DFT results

When HfSiO4 [F-43m] (-1.2% uniaxial strain along [111]) is calculated with PET-OMat-S (machine-learned potential), the elastic strain energy is 0.781 meV per atom and the σ (uniaxial, tension positive) is -0.909 GPa.

When Pd₂NiSi₆ [P3̄m1] is calculated with PET-OMat-S (machine-learned potential) (remark: doubtful: it relaxed to a cell whose proportions differ from the given one's by over 8%), the second-order elastic constant C44 is 26.42 GPa.

We ran r2SCAN on TiMo [Pm3̄m] and found that its a-axis length is 3.153 Å, its mass density is 7.622 g/cm3 and its avg. NN distance r_NN is 2.730 Å.

We ran LDA on InAlS3 [R-3] and found that its theoretical band gap E_g is 1.21 eV.

When ε-tantalum mononitride [P6̄2m] is calculated with TPSS, the theoretical band gap E_g is 0.00 eV. Measurements on it find a band gap of 0 eV (ε, hexagonal, a metal, no gap).

We ran rVV10 on WCoSi [Pnma] and found that its volume per atom is 12.8 Å³/atom.

When NdMn₂Fe₂Zn₂ [Pmn2₁] is calculated with PBE, the a-axis length is 4.084 Å, the cell parameter along the b axis is 7.821 Å and the c-axis lattice parameter is 7.108 Å.

When ScBi₂AlO₆ [R3] is calculated with SevenNet-l3i5 (machine-learned potential), the Hill shear modulus is 55.20 GPa, the polycrystalline Young's modulus (Hill) is 141.4 GPa, the second-order elastic constant C11 is 220.5 GPa, the second-order elastic constant C12 is 106.8 GPa, the second-order elastic constant C13 is 47.80 GPa and the second-order elastic constant C33 is 156.7 GPa.

We ran PET-OMat-S (machine-learned potential) on WC-type zirconium monosulfide [P6̄m2] and found that its volume per atom is 17.9 Å³/atom. Experimentally, ZrS (P4/nmm) has a volume of 19.88 Å³/atom (diffraction).

We ran HSE06 on iron(III) tantalate [P2/c] and found that its maximum local spin moment is 4.252 μB. When FeTaO4 (P42/mnm) is measured, the ordered moment is 2.96 μB (for Fe, 77 K).

When a sheet of TaMoS₄ (strained +3% along both in-plane axes) is calculated with PBEsol, the DOS within ~0.2 eV of E_F is 0.406 states/eV per atom.

When CaCdF₄ [R3̄m] (biaxial ε_∥ = +0.75%, (101̄0) plane) is calculated with GLLB-SC (remark: doubtful), the directionally averaged hole effective mass (harmonic mean) is 2.735 m0.